Calculated properties

- zirconium copper arsenide (Zr<sub>2</sub>CuAs<sub>4</sub>) in No. 115, +1.5% biaxial strain in the (001) plane: r2SCAN meta-GGA out-of-plane strain ε<sub>⊥</sub> for the (001) orientation -2.014 %
- NbIrCoAl intermetallic in No. 216: MN12-SX largest local spin magnetic moment μ<sub>spin</sub> 1.874 Bohr magnetons
- ordered Mg<sub>0.25</sub>Hg<sub>0.5</sub>Zn<sub>0.25</sub>Se<sub>0.25</sub>Te<sub>0.75</sub> in No. 8: PET-OMat-S (machine-learned potential) average volume per atom 33 Å³ per atom
- ordered Hg<sub>0.4</sub>Zn<sub>0.6</sub>S<sub>0.2</sub>Se<sub>0.8</sub> in No. 160, +3.6% biaxial strain in the (11-20) plane: r2SCAN meta-GGA out-of-plane strain ε<sub>⊥</sub> for the (11-20) orientation -2.845 %
- lead tin selenide (PbSn<sub>5</sub>Se<sub>6</sub>) in No. 12, +2.4% shear strain between [001] and [010]: DFT (PBEsol) energy relative to the unstrained structure 1.621 meV/atom, τ 0.812 GPa
- ordered Sc<sub>1.5</sub>Al<sub>1.5</sub>NO<sub>3</sub> in No. 12: r²SCAN+D3(BJ)-ATM total (electronic + ionic) dielectric constant 14
- ordered Sc<sub>0.5</sub>In<sub>0.25</sub>Al<sub>0.25</sub>N in No. 156: RPA@r²SCAN E<sub>f</sub> -1.2 eV atom⁻¹
- SrMgCuGa intermetallic in No. 160: HSE06 hybrid DFT (remark: doubtful) ⟨v<sub>F</sub>⟩ 5.824 10⁵ m/s
- ordered In<sub>0.75</sub>Ga<sub>0.25</sub>As in No. 38: B1WC theoretical band gap E<sub>g</sub> 0.5 eV; vs experimental value: In0.75Ga0.25As (alloy, F-43m): band gap = 0.57 eV (12 K, band-to-band photoluminescence peak)
- ZrHfAg intermetallic in No. 129: PET-OMAD-S (machine-learned potential) G<sub>VRH</sub> 25.35 GPa, polycrystalline Young's modulus (Hill) 69.76 GPa, C11 129.5 GPa, C12 55.41 GPa, C13 94.12 GPa, C33 108.6 GPa
- BaYAgSTe<sub>2</sub> in No. 63: RS-DDH theoretical band gap E<sub>g</sub> 1.5 eV
- hafnium sulfide (HfS<sub>2</sub>) in No. 205: r²SCAN+D3(BJ) theoretical band gap E<sub>g</sub> 0.8 eV; vs experimental value: HfS2 (hexagonal): band gap = 2.0 eV (indirect)
- copper cobalt chromium oxide (Cu<sub>2</sub>CoCrO<sub>4</sub>) in No. 12, +2.4% biaxial strain in the (001) plane: HSE06 hybrid DFT theoretical band gap E<sub>g</sub> 2.5 eV
- TiRh5 in Cmmm: MACE-MPA-0 (machine-learned potential) E<sub>f</sub> -0.4 eV atom⁻¹
- ScCuSi in P63/mmc, -1.6% biaxial strain in the (0001) plane: PET-MAD-S 1.6 (machine-learned potential) energy relative to the unstrained structure 5.868 meV/atom, mean biaxial stress (tension positive) -3.783 GPa
- Si<sub>7</sub>C in No. 115, -1.6% biaxial strain in the (110) plane: HSE06 hybrid DFT average volume per atom 17 Å³ per atom
- copper silver chloride (Cu<sub>3</sub>AgCl<sub>4</sub>) in No. 121, -0.8% biaxial strain in the (001) plane: r²SCAN+D4 energy relative to the unstrained structure 0.155 meV/atom, mean biaxial stress (tension positive) -0.147 GPa
- ordered AlP<sub>0.25</sub>As<sub>0.5</sub>Sb<sub>0.25</sub> in No. 25: MS1 E<sub>f</sub> -0.5 eV atom⁻¹
- PtZnGe<sub>4</sub>N<sub>4</sub> in No. 132: HSE06 hybrid DFT theoretical direct band gap 2.611 eV
- ScAgS2 in P-421m: DFT-LDA lowest q = 0 optical phonon frequency ν<sub>opt</sub> (minus sign if imaginary) 57.71 cm⁻¹
- Hf<sub>3</sub>CN<sub>2</sub> in No. 71: DFT (PBEsol) incompressibility 272 GPa
- ordered Cd<sub>0.2</sub>Hg<sub>0.4</sub>Zn<sub>0.4</sub>Se in No. 160: SevenNet-0 (machine-learned potential) (remark: without LO-TO splitting) ω<sub>max</sub>(Γ) 198 cm⁻¹
- rhombohedral Sb<sub>2</sub>Te<sub>3</sub>, +1.6% uniaxial strain along [1-100]: r²SCAN+rVV10 average volume per atom 33 Å³ per atom; vs experimental value: unstrained Sb2Te3 (R-3m): volume = 31.97 Å³/atom (302 K, diffraction)
- Sr2TeCl2 in P-3m1: DFT (PBEsol) incompressibility 37 GPa